DFT results

Germanium substituting for aluminum (4-fold site) in PdAl4Si (R-3m) (sublattice concentration 1/16) was studied in LDA, where its density of states N(E) averaged over approximately E_F ± 0.4 eV equals 0.323 states/eV per atom. Within mBEEF, a neutral Ir vacancy in HfIr2Zn (Fm-3m) (32-atom cell, from the pure elements) (remark: doubtful: it includes the strain energy of another functional's geometry) is found to have an energy of formation of 1.81 eV. Within HSE06, a neutral Be vacancy in RbBe2F5 (C2) (32-atom cell) is found to have a calculated max. energy gap near E_F of 4.990 eV and a calculated electronic gap between occupied and empty levels of 4.990 eV. MgPd3Au3 (P63/m) was studied in r²SCAN+D3(BJ)-ATM, where its formation enthalpy equals -0.33 eV atom⁻¹. Within r2SCAN, Cd5SeTe4 (I-4m2) is found to have an average volume per atom of 33.9 Å³/atom. A neutral zinc antisite on the tellurium site (site 3 of 3) in MgZn3SeTe3 (R3m) (32 atoms per supercell) was studied in HSE06, where its calculated max. energy gap near E_F equals 0.491 eV and its calculated electronic gap between occupied and empty levels equals 0.000 eV. Lithium substituting for tin (3-fold site) in tritin tetroxide (P21/c) (dopant: Li, 16.7%) was studied in HSE06+D3(BJ), where its calculated max. energy gap near E_F equals 2.003 eV and its calculated electronic gap between occupied and empty levels equals 0.000 eV. In the lab, Sn3O4 (P21/c) shows a band gap of 2.61 eV (nanostructure, diffuse reflectance). CrNiN2 (I-42d) was studied in PBEsol (remark: doubtful), where its density of states N(E) averaged over approximately E_F ± 0.4 eV equals 0.596 states/eV per atom, its degree of spin polarisation around E_F equals 21.17 % and its largest local magnetic moment (spin contribution) equals 0.671 μB. Within PBEsol, a neutral aluminum antisite on the hafnium site in Hf2PdNi3Al2 (P-4m2) (32-atom cell, chemical potentials of the pure elements) is found to have an energy of formation of 0.36 eV. a CoNi(11-20) slab (P-6m2) (t_film = 6.1 Å) was studied in BEEF-vdW, where its density of states N(E) averaged over approximately E_F ± 0.2 eV equals 1.409 states/eV per atom, its degree of spin polarisation around E_F equals -79.95 % and its largest local magnetic moment (spin contribution) equals 1.941 μB. A two-dimensional structure of TaWS2Se2 (Cm) (1-layer slab) was studied in PET-MAD-S 1.6 (machine-learned potential) (remark: doubtful: it includes the strain energy of another functional's geometry), where its formation enthalpy equals -0.91 eV atom⁻¹. Within HSE12s, a two-dimensional structure of Cu2MoSe4 (I-42m) (2-layer-thick film) is found to have an ionization potential (IP) of 5.97 eV. Within PBEsol, Ni17Si (P-6m2) (dopants far apart) is found to have a lattice parameter a of 7.338 Å, a c of 8.022 Å and a minimum Si–Si separation of 4.011 Å. PbGe2Se3 (Cmcm) was studied in r²SCAN+rVV10, where its average volume per atom equals 24.6 Å³/atom. Arsenic substituting for titanium in tetragonal strontium titanate (I4/mcm) (sublattice concentration 1/8) was studied in AM05 (remark: doubtful), where its net magnetic moment of the simulation cell (spin only) equals 0.000 μB and its largest local magnetic moment (spin contribution) equals 0.000 μB. Within MS1, low-temperature orthorhombic sodium cyanide (Pmmn) is found to have a calculated band gap of 6.00 eV. Within HSE06, a MgHg2SSe2(010) slab (Cmc21) (t_film = 3.6 Å) is found to have a surface formation energy of 0.21 J m-2. Within BEEF-vdW, P substituting for Cu in Sr2CuO3 (Immm) (1 in 5) (remark: doubtful: it includes the strain energy of another functional's geometry) is found to have a substitution energy of -1.54 eV. Within r2SCAN, Sr2SnS3 (C2/c) is found to have a strong-absorption onset (α = 10 μm⁻¹) of 2.398 eV, a R(589 nm) of 27.62 %, a refractive index n (λ = 589 nm) of 3.215, an imaginary refractive index (589 nm) of 0.022, a refractive index n (λ = 193 nm) of 1.592 and an imaginary refractive index (193 nm) of 1.383. Within r2SCAN, a CaPt4Ge2(001) slab (P42/mnm) (t_film = 3.9 Å) is found to have an average nearest-neighbor distance of 2.453 Å, a film thickness (nucleus to nucleus) of 2.712 Å and a shortest interatomic distance of 2.375 Å. A neutral Sc-on-Zn antisite in ScRhNiZn (F-43m) (32-atom cell, from the pure elements) was studied in r²SCAN+rVV10, where its energy of formation equals -0.18 eV. Within r2SCAN, CdHg3Mg4S2Se6 (Cm) is found to have a CBM effective mass of 0.11 mₑ. an Y3CuAl5(10-10) slab (P-62m) (t_film = 18.1 Å) was studied in HSE06, where its density of states N(E) averaged over approximately E_F ± 0.2 eV equals 0.327 states/eV per atom. The (001) surface of K2NbCl2Br4 (C2/m) (17.7 Å film) was studied in r2SCAN (remark: doubtful: the cell may not be fully relaxed), where its work function equals 4.08 eV. Within TM, a neutral H interstitial in Ca2PdAu (P4/mmm) (32-atom cell) is found to have a density of states N(E) averaged over approximately E_F ± 0.4 eV of 0.475 states/eV per atom. Within PBEsol, Bi2SiO5 (Cmc21) is found to have an average volume per atom of 13.8 Å³/atom. Within r2SCAN, a neutral tungsten monovacancy (next to 2 Ge and 8 Si) in W3MoGeSi7 (Imm2) (36 atoms per supercell) is found to have a density of states N(E) averaged over approximately E_F ± 0.4 eV of 0.118 states/eV per atom. Within r2SCAN, tin substituting for gallium in Ir3Ga2Al (P4/mmm) (sublattice concentration 1/8) is found to have a substitution energy of 1.43 eV. AgAuSn2Sb2 (Pca21) was studied in PBEsol (remark: doubtful: the cell and its end members may not have kept one structure), where its formation energy referenced to the Pbca phases of AuSnSb and AgSnSb equals 13.94 meV per atom. AlPtNi12Cu2 (I4/mmm) was studied in EAM (force field), where its Hill shear modulus equals 71.47 GPa, its Young's modulus (Voigt–Reuss–Hill average) equals 187.7 GPa, its frequency of the highest optical mode at Γ in the computed cell equals 355.3 cm^-1, its formation energy referenced to the P4/mmm phases of PtNi6Cu and AlNi6Cu equals 4.869 meV per atom, its ν_VRH equals 0.313 and its longitudinal wave speed c_L in a polycrystal equals 5.223 km/s. A neutral lithium interstitial in yttrium fluoride (P-3c1) (F-rich case, periodic cell with 24 atoms) was studied in LDA, where its energy of formation equals 2.29 eV. Within r2SCAN, the (110) surface of Zr3AlN (Cmcm) (12.8 Å film) is found to have a surface formation energy of 2.16 J m-2.